DFT results

| Formula | Symmetry | System | Method | Remark | V/N [Å^3/atom] | experiment |
|---|---|---|---|---|---|---|
| Ba4CuAgO8 | Cmmm | - | r²SCAN | - | 15.5 | - |
| rhombohedral gadolinium indium selenide GdInSe2 | R-3m | - | GGA-PBEsol | - | 27.7 | - |
| orthorhombic Fe-Co-Ni compound FeCo10Ni | Pmm2 | P = 20 GPa | PET-OMat-S (machine-learned potential) | - | 9.6 | - |
| monoclinic Sr2SnO2S2 | C2/m | - | PBEsol+D3 | - | 19.5 | - |
| orthorhombic Nb-Al compound Nb3Al4 | Immm | - | SevenNet-0 (machine-learned potential) | doubtful: it relaxed to a cell whose proportions differ from the given one's by over 8% | 16.8 | - |
| monoclinic ordered In0.6Al0.3Ga0.1P | Pm | (100) in-plane biaxial strain of -1.5% | MACE-MPA-0 (machine-learned potential) | - | 23.8 | - |
| cubic V-W-Fe compound V2WFe | Fm-3m | - | r²SCAN | - | 13.0 | - |
| delafossite YCuO2 | R-3m | - | MACE-MPA-0 (machine-learned potential) | - | 15.9 | - |
| fcc Ar | Fm-3m | - | HSE06+D3 | - | 43.6 | - |
| monoclinic rhodium germanide Rh5Ge | C2/m | P = 3 GPa | SevenNet-l3i5 (machine-learned potential) | - | 14.2 | - |
| cubic Ag3AsO4 | P-43n | P = 8 GPa | SG4 | - | 13.2 | Ag3AsO4 (P-43n) at ambient pressure: volume 14.31 Å³/atom (diffraction) |
| C5FeSe5 | C2/c | - | r²SCAN+rVV10 | - | 24.6 | - |
| bcc Ag | - | P = 2 GPa | TM | - | 16.6 | Ag (Fm-3m) at ambient pressure: volume 16.87 Å³/atom (diffraction) |
| ilmenite-type MgGeO3 | R-3 | uniaxial strain ∥ [0001]: -0.5% | GGA-PBEsol | - | 9.7 | unstrained MgGeO3 (R-3): volume 9.67 Å³/atom (diffraction) |
| monoclinic W-Ru-Ni compound W2Ru3Ni | Cm | (100) in-plane biaxial strain of -2.4% | optPBE-vdW | - | 14.1 | - |
| CrIr3 | P63/mmc | +0.75% uniaxial strain along [0001] | r²SCAN | doubtful | 13.7 | - |
| Ni3In2Bi | P6/mmm | +1.5% biaxial strain in the (0001) plane | OFR2 | - | 17.7 | - |
| MnFe2Si3 | Cmmm | - | GGA-PBEsol | - | 12.9 | - |
| In4BAs3Sb2 | R3m | +1% biaxial strain in the (11-20) plane | GGA-PBEsol | - | 27.7 | - |
| rhombohedral S | - | (0001) in-plane biaxial strain of +1.5% | rev-vdW-DF2 | - | 22.9 | unstrained S (R-3): volume 24.10 Å³/atom (diffraction) |
| tetragonal nickel gallium phosphide Ni5GaP | P4/mmm | (100) in-plane biaxial strain of -0.8% | LDA | - | 10.8 | - |
| monoclinic Y3Te2Se2 | C2/m | - | mBEEF | - | 30.2 | - |
| Sn2Pt3S5Se5 | P3m1 | - | rev-vdW-DF2 | - | 21.5 | - |
| monoclinic Hg2SO4 | P2/c | (001) in-plane biaxial strain of +1.2% | r²SCAN+D3(BJ) | - | 16.8 | unstrained Hg2SO4 (P2/c): volume 16.59 Å³/atom (295 K, diffraction) |
| orthorhombic Ag2POF5 | Imm2 | - | GGA-PBEsol | - | 15.9 | - |
| AlB2-type TiB2 | P6/mmm | +3.6% uniaxial strain along [11-20] | r²SCAN | - | 8.7 | unstrained TiB2 (P6/mmm): volume 8.59 Å³/atom (diffraction) |
| triclinic C6H5FN2 | P-1 | P = 1.5 GPa | PET-MAD-S 1.6+D3(BJ) (machine-learned potential) | - | 9.1 | - |
| orthorhombic ordered Ba0.5Sr0.5Ga3Al0.5In0.5 | Imm2 | (010) in-plane biaxial strain of +1% | PET-MAD-S 1.6 (machine-learned potential) | - | 23.2 | - |
| trigonal Pb6SSe4Te | P3m1 | (0001) in-plane biaxial strain of -2.4% | GFN1-xTB (tight binding) | - | 26.1 | - |
| cubic ordered SrTe0.75S0.25 | Pm-3m | - | optB88-vdW | - | 35.0 | - |
| rhombohedral In7As3Bi4 | R3m | - | r²SCAN | - | 34.0 | - |
| monoclinic ordered W0.5Mo0.5CrC | Pm | - | GGA-PBEsol | - | 11.0 | - |